Calculated properties

Formula; Space group; Case; Theory; Volume [Å³ per atom]; expt.
gallium bismuthide; P4/nmm; -; r2SCAN+rVV10; 27.7; -
lanthanum oxytelluride; I4/mmm; -; r2SCANh; 22.4; volume = 22.26 Å³/atom (diffraction)
NdTeSe; P4/nmm; -; r2SCAN+rVV10; 27.6; -
RuSe; P6₃/mmc; -; r2SCAN; 16.5; -
KAg₃Au₂; P6/mmm; -; r2SCAN; 21.7; -
CdZn₂TeIBr₃; Imm2; -; r2SCAN; 33.3; -
Mg₂ZrH₆; P3̄m1; spin-restricted; r2SCAN; 8.9; -
PaGe; Fm3̄m; -; PBEsol; 24.1; -
eulytite (bismuth orthosilicate); -; -; r2SCAN+rVV10; 14.1; volume = 14.28 Å³/atom (diffraction)
Bi₂CdMnO₆; R3; -; r2SCAN+U; 13.2; -
(ClF4)(BF4); Amm2; -; r2SCAN+rVV10; 11.8; -
cubic germanium telluride; Fm3̄m; -; HSE06; 26.4; volume = 26.81 Å³/atom (diffraction)
OsAs₂P₂; P2₁/c; -; r2SCAN; 17.1; -
Ru₂Rh₂BeSi₂; Pnma; -; r2SCAN; 12.2; -
Li3Hg5Bi; P-62m; -; PBEsol; 21.1; -
SrZn₂Sb₂; C2/m; -; r2SCAN+rVV10; 26.0; SrZn2Sb2 (P-3m1): volume = 27.06 Å³/atom (diffraction)